We ran PET-MAD, on structures that it relaxed and DFT didn't on a rhombohedral MoO<sub>3</sub>Sn(0001) slab (space group R-3) (remark: on (0001), next to Sn) and found that its dissociative adsorption barrier of gas-phase H<sub>2</sub> (MLIP, on MLIP-relaxed structures) is 1.64 eV, its dissociation barrier of adsorbed H<sub>2</sub> (MLIP, on MLIP-relaxed structures) is 1.76 eV, its transition-state energy E<sub>TS</sub> for dissociative adsorption of H<sub>2</sub> (ML force field for both relaxation and energies) is 1.64 eV and its H<sub>2</sub> dissociation final-state energy E<sub>FS</sub> (adjacent fragments, ML potential energies and geometries) is 1.22 eV.

When a trirutile MgO<sub>6</sub>Ta<sub>2</sub>(100) slab is calculated with r2SCAN, the r2SCAN E<sub>ads</sub>(CH<sub>4</sub>, molecular) is -0.13 eV.

When rhombohedral CuIn<sub>26</sub>MoP<sub>26</sub> (space group R3m) is calculated with r2SCAN+rVV10, the largest atom-resolved magnetic moment is 2.47 μ_B, the saturation magnetization is 0.00 T and the min(E<sub>non</sub>-FM) − E<sub>FM</sub> is -77 meV per magnetic atom.

When ThNbC2 (space group Pnma) is calculated with r2SCAN, the formation energy is -0.55 eV/atom.

When V18Te17 (space group P-6m2) is calculated with r2SCAN+rVV10, the cell volume per atom is 22.9 Å³ per atom.

We ran r2SCANh on triclinic AsCa<sub>15</sub>O<sub>48</sub>ScSe<sub>15</sub> (space group P1) and found that its theoretical bandgap is 4.57 eV.

When Ti3WN5 (space group Cmmm) is calculated with r2SCAN, the cell volume per atom is 10.1 Å³ per atom.

We ran band alignment (HSE06, as a correction to r2SCAN+rVV10) on a monoclinic FHMg<sub>9</sub>O<sub>11</sub>Zn<sub>2</sub>(001) slab (space group P2<sub>1</sub>/m) and found that its minimum band offset relative to CdTe (HSE06) is -0.28 eV, its HSE06 valence band offset (hole barrier) from CdTe at the most stable surface is -0.28 eV and its HSE06 conduction band offset relative to CdTe for the most stable surface is 3.94 eV.

When triclinic Ir<sub>4</sub>O<sub>18</sub>PbSr<sub>5</sub> (space group P1) is calculated with r2SCAN, the modulus of rigidity (G) is 30 GPa and the elastic modulus (E) is 79 GPa.

We ran r2SCAN+rVV10 on an orthorhombic AsCu<sub>3</sub>S<sub>4</sub>(110) slab (space group Pmn2<sub>1</sub>) and found that its E<sub>vac</sub> − E<sub>VBM</sub> is 5.00 eV.

When ordered CsTaTe1.5S1.5 (space group P2221, No. 17) is calculated with r2SCAN+rVV10, the total magnetic moment per atom is 0.00 μB/atom.

We ran HSE06 on tetragonal HfO<sub>8</sub>Ta<sub>2</sub>Zn (space group P-42<sub>1</sub>m) and found that its total magnetic moment per atom is 0.00 μB/atom.

We ran r2SCAN on monoclinic AlBa<sub>2</sub>LiO<sub>4</sub> (space group P2<sub>1</sub>) and found that its formation energy is -2.91 eV/atom.

We ran r2SCAN on CsTaTeO6 (space group Imma) and found that its total magnetic moment per atom is 0.00 μB/atom.

We ran r2SCAN on Ti2Co3Si (space group R-3m) and found that its bulk elastic modulus is 223 GPa.

We ran r2SCAN on Ba5Sb2O2 (space group Pbam) and found that its density ρ is 5.31 g/cm^3 and its cohesive energy of the solid is 4.33 eV/atom.

We ran r2SCAN on orthorhombic AlGe<sub>2</sub>Ru<sub>3</sub> (space group Cmmm) and found that its theoretical bandgap is 0.00 eV.

We ran r2SCAN+rVV10 on a monoclinic As<sub>2</sub>Ba<sub>4</sub>Bi<sub>5</sub>(20-1) slab (space group P2/m) and found that its work function φ is 3.16 eV.

We ran HSE06 on AlO<sub>3</sub>Sc perovskite (space group Pnma) and found that its theoretical E<sub>g</sub>^dir is 6.74 eV.

We ran r2SCAN on a trigonal Al<sub>2</sub>Ge<sub>2</sub>Y(01-11) slab (space group P-3m1) and found that its surface formation energy is 0.77 J/m^2.

When hexagonal Al<sub>3</sub>CoNbSc (space group P6<sub>3</sub>mc) is calculated with r2SCAN, the modulus of rigidity (G) is 92 GPa and the elastic modulus (E) is 221 GPa.

When tetragonal ordered Hg<sub>0.5</sub>Zn<sub>0.5</sub>SnP<sub>2</sub> (space group I-42m) is calculated with HSE06, the formation energy is -0.13 eV/atom.

When natroxalate (C<sub>2</sub>Na<sub>2</sub>O<sub>4</sub>) is calculated with r2SCAN+rVV10, the total magnetic moment per atom is 0.00 μB/atom.

When monoclinic GdO<sub>5</sub>SiY (space group P2<sub>1</sub>/c) is calculated with HSE06, the formation energy is -3.46 eV/atom.

We ran r2SCAN on orthorhombic Bi<sub>2</sub>Fe<sub>4</sub>Ir<sub>3</sub>Ti<sub>9</sub> (space group Imm2) and found that its density ρ is 9.27 g/cm^3, its cohesive energy of the solid is 5.28 eV/atom and its Fermi-level density of states is 0.537 per eV per atom.

When KNaSn2O3 (space group P213) is calculated with r2SCAN+rVV10, the cell volume per atom is 18.3 Å³ per atom.

When K2Se (Fm-3m) is measured, the density is 2.29 g/cm³. When orthorhombic K<sub>2</sub>Se (space group Pnma) is calculated with HSE06, the theoretical E<sub>g</sub>^dir is 2.86 eV, the density ρ is 2.52 g/cm^3 and the formation energy ΔE<sub>cp</sub> relative to the most competing phases is 26 meV atom⁻¹.

When rhombohedral BiO<sub>9</sub>Ru<sub>3</sub> (space group R-3) is calculated with r2SCAN+rVV10, the bulk elastic modulus is 85 GPa.

When orthorhombic Bi<sub>2</sub>Fe<sub>4</sub>O<sub>9</sub> (space group Pbam) is calculated with HSE06, the total magnetic moment per atom is 0.00 μB/atom.

We ran r2SCAN on a hexagonal KO<sub>3</sub>W(10-12) slab (space group P6<sub>3</sub>/mmc) and found that its surface formation energy is 1.08 J/m^2.

When the (100) surface of Ca2LaRu2O7 (space group Cmc21) is calculated with r2SCAN (remark: on (100), with the saddle 1.05 eV below the gas), the r2SCAN H<sub>2</sub>O(g) dissociative chemisorption barrier is 0.00 eV.

In the lab, AgCNS (C2/c) shows a volume of 17.71 Å³/atom (diffraction). When monoclinic AgCNS is calculated with r2SCAN, the cell volume per atom is 17.9 Å³ per atom.